When SbN3 (R3) is calculated with HSEsol, the calculated lowest direct band-gap energy E_dir is 1.623 eV. We ran SevenNet-0 (machine-learned potential) on As3GaIn3P (Cm, No. 8) (biaxial ε∥ = -1%, (001) plane) and found that its strain energy Es is 1.333 meV atom⁻¹ and its avg. in-plane stress (+ = tension) is -0.783 GPa. We ran TPSS on LiYO2 (P4/nmm) (on the lattice of LiBiO2) and found that its E_onset (α = 10 μm⁻¹) is 4.927 eV, its reflectivity at 589 nm is 11.51 %, its refractive index n (λ = 589 nm) is 2.027, its imaginary part of the refractive index at 589 nm is 0.011, its refractive index n (λ = 193 nm) is 2.620 and its imaginary part of the refractive index at 193 nm is 0.806. When AsAu5S4 (P-1, No. 2) is calculated with optPBE-vdW (remark: doubtful: it includes the strain energy of another functional's geometry), the heat of formation is -0.01 eV/atom. When Nb2PtS4Se2 (C2/m, No. 12) is calculated with rev-vdW-DF2 (remark: doubtful: it includes the strain energy of another functional's geometry), the heat of formation is -0.89 eV/atom. We ran DFT (PBEsol) on Co5Ga (Cmmm) (no spin) and found that its lattice parameter a is 3.458 Å, its unit-cell parameter b is 10.47 Å, its lattice parameter c is 3.451 Å, its volumetric mass density is 9.688 g/cm3 and its average nearest-neighbor distance is 2.394 Å. When AsAu4Ba4Bi2P (P-6m2, No. 187) is calculated with SevenNet-0 (machine-learned potential), the average volume per atom is 31.0 Å3/atom. We ran r2SCAN meta-GGA on Ge2SeTe (P4/mmm, No. 123) and found that its lattice parameter a is 4.106 Å, its lattice parameter c is 5.805 Å, its volumetric mass density is 5.968 g/cm3 and its average nearest-neighbor distance is 2.903 Å. When AgAl2LaPt2 (P-3m1, No. 164) (fixed MgLaPt2Al2 cell) is calculated with DFT-LDA, the calculated Eg is 0.00 eV. We ran MACE-MPA-0 (machine-learned potential) on BiLaLuSb (R3m, No. 160) and found that its elastic tensor component C44 is 42.48 GPa, its Voigt-Reuss-Hill Poisson ratio ν_VRH is 0.261, its polycrystalline P-wave velocity is 3.344 km s⁻¹, its transverse acoustic velocity vT in polycrystalline form is 1.901 km s⁻¹ and its Debye temperature (elastic) is 197.2 K. When H2HfSe (R3m, No. 160) is calculated with DFT-LDA, the average volume per atom is 11.3 Å3/atom. We ran MACE-MPA-0 (machine-learned potential) on Cu2Ta (Fd-3m, No. 227) and found that its Voigt–Reuss–Hill shear modulus is 63.22 GPa, its VRH-averaged elastic modulus E is 168.1 GPa, its elastic tensor component C11 is 244.5 GPa, its elastic tensor component C12 is 123.8 GPa, its elastic tensor component C44 is 65.21 GPa and its Voigt-Reuss-Hill Poisson ratio ν_VRH is 0.329. We ran DFT (PBEsol) on Cd2CsPRbSb (P-3m1, No. 164) (fixed CsRbZn2SbP cell) and found that its bulk modulus is 40 GPa. When AgNa2S6Tl3 (C2/m, No. 12) (biaxial ε∥ = +0.75%, (001) plane) is calculated with HSE06 hybrid DFT, the calculated lowest direct band-gap energy E_dir is 1.052 eV, the strain energy Es is 0.791 meV atom⁻¹ and the avg. in-plane stress (+ = tension) is 0.792 GPa. When InN4ScY2 (C2, No. 5) is calculated with r2SCAN meta-GGA, the CBM effective mass is 0.30 m_e. We ran HSE06 hybrid DFT on Cd4HgSe2Te3 (R3m, No. 160) (uniaxial strain ∥ [11-20]: +1.2%) and found that its average volume per atom is 32.9 Å3/atom. When dhcp aluminium is calculated with SCAN, the average volume per atom is 16.2 Å3/atom. In experiments on Al (Fm-3m), the volume is 16.60 Å³/atom (diffraction). We ran SevenNet-0 (machine-learned potential) on Co2Fe5Pd (Imm2, No. 44) (remark: without LO-TO splitting) and found that its maximum zone-center phonon frequency (no LO-TO splitting) is 357 cm^-1. We ran DFT (PBEsol) on cubic gallium(III) antimonide (biaxial ε∥ = -1.6%, (001) plane) (remark: doubtful: differences from other cells or methods may come from unequal k-meshes, smearings or other settings; without LO-TO splitting) and found that its maximum zone-center phonon frequency (no LO-TO splitting) is 226 cm^-1. When GaSb (F-43m) is measured, the highest zone-centre phonon is 226 cm⁻¹ (by Raman scattering, on a bulk sample). We ran r2SCAN meta-GGA on Y3Ta2N5O2 (I4/mmm) (at 10 GPa) (remark: doubtful) and found that its harmonic mean of the directional hole effective masses is 0.243 m_e. We ran rSCAN on Ba2LaSbO6 (R-3) (-1.5% biaxial strain in the (0001) plane) and found that its average volume per atom is 15.8 Å3/atom. When rocksalt lanthanum mononitride (Fm-3m, No. 225) (external pressure of 9 GPa) is calculated with HSE06 hybrid DFT (remark: doubtful: the result may have an error that comes from the set-up or the analysis), the calculated lowest direct band-gap energy E_dir is 0.469 eV. We ran optB88-vdW on Al3AsIn3P2Sb3 (P1, No. 1) and found that its calculated Eg is 0.50 eV. We ran PET-MAD-S 1.6 (machine-learned potential) on Cd5S2Te4Zn (P3m1, No. 156) and found that its bulk modulus is 44 GPa.